Computed values

Task: estimate the rev-vdW-DF2 result for Mo2S3Se (P21/m).
Answer: calculated largest spacing between adjacent energy levels near the Fermi level 0.774 eV and calculated energy gap between occupied and unoccupied states 0.774 eV
Experiment gives Mo2S3Se (alloy, P63/mmc) an optical gap of 1.79 eV (1 layer, photoluminescence).

Q: What does DFT-LDA give for C substituting for N (next to 1 Al and 3 Ga) in GaAlN2 (P3m1) (1 in 18) (remark: doubtful: the moment doesn't fit the electron count, so bands are partly filled on this k-mesh)?
A: The calculated largest spacing between adjacent energy levels near the Fermi level is 2.500 eV and the calculated energy gap between occupied and unoccupied states is 0.000 eV.

Q: What does DFT-LDA give for a neutral missing magnesium atom in spinel MgGa2O4 (28-atom cell)?
A: The calculated largest spacing between adjacent energy levels near the Fermi level is 2.437 eV and the calculated energy gap between occupied and unoccupied states is 0.094 eV.

Q: What does DFT-LDA give for 2H-WSe2?
A: The calculated largest spacing between adjacent energy levels near the Fermi level is 0.860 eV and the calculated energy gap between occupied and unoccupied states is 0.860 eV.
As measured, WSe2 (P63/mmc) has a band gap of 1.2 eV (indirect).

Task: estimate the r²SCAN result for alpha-NaAlO2.
Answer: calculated largest spacing between adjacent energy levels near the Fermi level 5.532 eV and calculated energy gap between occupied and unoccupied states 5.532 eV

Q: What does PBE0@PBE give for neutral antisite gallium on the indium sublattice (site 3 of 4) in monoclinic In4Ga2P3As3 (#8) (36-atom cell)?
A: The calculated largest spacing between adjacent energy levels near the Fermi level is 1.644 eV and the calculated energy gap between occupied and unoccupied states is 1.644 eV.

Task: estimate the GGA-PBE result for neutral antisite germanium on the titanium sublattice in orthorhombic TiGeO4 (#65) (24-atom cell).
Answer: calculated largest spacing between adjacent energy levels near the Fermi level 1.429 eV and calculated energy gap between occupied and unoccupied states 1.429 eV

Task: estimate the PBE+D3 result for a neutral Al interstitial in Al5P4As (I-4) (40-atom cell).
Answer: calculated largest spacing between adjacent energy levels near the Fermi level 1.386 eV and calculated energy gap between occupied and unoccupied states 0.000 eV

Task: estimate the PBE0@PBE result for tungsten incorporated on the tantalum sublattice (site 1 of 2) in monoclinic LaYTa2O8 (#3) (1 in 4).
Answer: calculated largest spacing between adjacent energy levels near the Fermi level 3.392 eV, calculated energy gap between occupied and unoccupied states 2.291 eV, total spin moment per cell 1 μ_B and maximum local spin moment 0.651 μ_B

Q: What does GGA-PBE give for nickel incorporated on the zinc sublattice (site 1 of 2) in trigonal Mg3CdZn2O6 (#156) (1 in 6) (remark: doubtful: the moment doesn't fit the electron count, so bands are partly filled on this k-mesh)?
A: The calculated largest spacing between adjacent energy levels near the Fermi level is 0.372 eV and the calculated energy gap between occupied and unoccupied states is 0.000 eV.

Task: estimate the GGA-PBE result for monoclinic Ge5Si9 (#5).
Answer: calculated largest spacing between adjacent energy levels near the Fermi level 0.598 eV and calculated energy gap between occupied and unoccupied states 0.598 eV

Task: estimate the GGA-PBEsol result for monoclinic Sc5InN6 (#10).
Answer: calculated largest spacing between adjacent energy levels near the Fermi level 0.450 eV and calculated energy gap between occupied and unoccupied states 0.450 eV

Q: What does HSE06@PBE give for neutral antisite zinc on the magnesium sublattice in orthorhombic MgZn2O3 (#44) (under +1% of biaxial strain in the (100) plane ({110} on the underlying cubic axes), 30-atom cell)?
A: The calculated largest spacing between adjacent energy levels near the Fermi level is 3.016 eV and the calculated energy gap between occupied and unoccupied states is 3.016 eV.
Measurements on MgZn2O3 (alloy, P63mc) find a band gap of 3.99 eV (film, optical transmission).

Task: estimate the PBE0@PBE result for trigonal HgZnS2 (#156).
Answer: calculated largest spacing between adjacent energy levels near the Fermi level 1.827 eV and calculated energy gap between occupied and unoccupied states 1.827 eV

Task: estimate the r²SCAN result for a neutral missing calcium atom in orthorhombic Ca2PbO4 (#55) (28-atom cell).
Answer: calculated largest spacing between adjacent energy levels near the Fermi level 1.524 eV and calculated energy gap between occupied and unoccupied states 0.000 eV
As measured, undoped Ca2PbO4 (orthorhombic, Pbam) has a band gap of 2.94 eV (powder).

Q: What does DFT-LDA give for trigonal WMoS4 (#164)?
A: The calculated largest spacing between adjacent energy levels near the Fermi level is 0.724 eV and the calculated energy gap between occupied and unoccupied states is 0.724 eV.
In experiments on WMoS4 (alloy, P63/mmc), the band gap is 1.4 eV (photoluminescence at ambient conditions).

Task: estimate the PBE0 result for a neutral missing rubidium atom in monoclinic RbFeTe2 (#15) (32-atom cell).
Answer: calculated largest spacing between adjacent energy levels near the Fermi level 1.179 eV, calculated energy gap between occupied and unoccupied states 0.578 eV, total spin moment per cell 1 μ_B and maximum local spin moment 3.525 μ_B

Task: estimate the GGA-PBE result for P substituting for O in SrHfCO (R3m) (1 in 7).
Answer: calculated largest spacing between adjacent energy levels near the Fermi level 0.700 eV and calculated energy gap between occupied and unoccupied states 0.000 eV

Task: estimate the HSE06@PBE result for the neutral oxygen interstitial in tetragonal Al2AsP (#115) (32-atom cell).
Answer: calculated largest spacing between adjacent energy levels near the Fermi level 2.095 eV and calculated energy gap between occupied and unoccupied states 2.095 eV

Task: estimate the HSE06@PBE result for a neutral missing oxygen atom (next to 2 Si) in orthorhombic SnGeSi2O8 (#71) (36-atom cell).
Answer: calculated largest spacing between adjacent energy levels near the Fermi level 3.570 eV and calculated energy gap between occupied and unoccupied states 3.570 eV

Task: estimate the GGA-PBEsol result for bismuth incorporated on the germanium sublattice (site 2 of 2) in tetragonal Ge5SiN8 (#82) (1 in 10) (remark: doubtful: the moment doesn't fit the electron count, so bands are partly filled on this k-mesh).
Answer: calculated largest spacing between adjacent energy levels near the Fermi level 0.411 eV and calculated energy gap between occupied and unoccupied states 0.000 eV

Q: What does r²SCAN give for a neutral missing oxygen atom (next to 2 Ga, 1 In and 1 Zn) in orthorhombic InGaZnO4 (#74) (28-atom cell)?
A: The calculated largest spacing between adjacent energy levels near the Fermi level is 1.811 eV and the calculated energy gap between occupied and unoccupied states is 1.811 eV.
Experimentally, undoped InGaZnO4 (R-3m) has a band gap of 3.27 eV (powder, optical gap).

Q: What does HSE06@PBE give for a neutral missing oxygen atom (site 3 of 8) in triclinic SiO2 (#1) (24-atom cell)?
A: The calculated largest spacing between adjacent energy levels near the Fermi level is 6.537 eV and the calculated energy gap between occupied and unoccupied states is 6.537 eV.
When undoped SiO2 (α-quartz, P3121) is measured, the band gap is 8.9 eV.

Task: estimate the revPBE result for orthorhombic Sn3GeO8 (#71).
Answer: calculated largest spacing between adjacent energy levels near the Fermi level 1.050 eV and calculated energy gap between occupied and unoccupied states 1.050 eV

Task: estimate the HSE06@PBE result for 3C-SiC (F-43m).
Answer: calculated largest spacing between adjacent energy levels near the Fermi level 2.257 eV and calculated energy gap between occupied and unoccupied states 2.257 eV
When it is measured, the band gap is 2.2 eV (β (cubic, diamond-type)).

Task: estimate the GGA-PBEsol result for antimony incorporated on the zirconium sublattice in monoclinic HfZrS4 (#11) (1 in 4).
Answer: calculated largest spacing between adjacent energy levels near the Fermi level 0.656 eV and calculated energy gap between occupied and unoccupied states 0.000 eV

Task: estimate the HSE06@PBE result for a neutral native selenium interstitial in hexagonal Ga2TeSe (#187) (32-atom cell).
Answer: calculated largest spacing between adjacent energy levels near the Fermi level 0.737 eV and calculated energy gap between occupied and unoccupied states 0.737 eV
In the lab, GaTe0.5Se0.5 (alloy, monoclinic, C2/m) shows a band gap of 1.8 eV (nanostructure, photoluminescence).

Q: What does HSEsol give for Hf substituting for Pa in PaCl5 (C2/c) (25% Hf)?
A: The calculated largest spacing between adjacent energy levels near the Fermi level is 2.668 eV, the calculated energy gap between occupied and unoccupied states is 0.780 eV, the total spin moment per cell is 1 μ_B and the maximum local spin moment is 0.486 μ_B.

Task: estimate the DFT-LDA result for magnesium incorporated on the sodium sublattice (site 1 of 3) in monoclinic Na5ReO6 (#12) (20% Mg) (remark: doubtful: a missing or small moment may come from starting with too little spin, or none).
Answer: calculated largest spacing between adjacent energy levels near the Fermi level 2.414 eV

Q: What does r²SCAN give for titanium incorporated on the vanadium sublattice (site 2 of 2) in a sheet of V2MoO8 (1 in 6)?
A: The calculated largest spacing between adjacent energy levels near the Fermi level is 1.674 eV and the calculated energy gap between occupied and unoccupied states is 0.201 eV.

Q: What does HSE06@PBE give for β-Y2Si2O7 (C2/m)?
A: The calculated largest spacing between adjacent energy levels near the Fermi level is 6.575 eV and the calculated energy gap between occupied and unoccupied states is 6.575 eV.

Q: What does HSE give for zinc incorporated on the aluminum sublattice in orthorhombic AlNbO4 (#30) (1 in 4)?
A: The calculated largest spacing between adjacent energy levels near the Fermi level is 3.269 eV, the calculated energy gap between occupied and unoccupied states is 1.146 eV, the total spin moment per cell is 1 μ_B and the maximum local spin moment is 0.416 μ_B.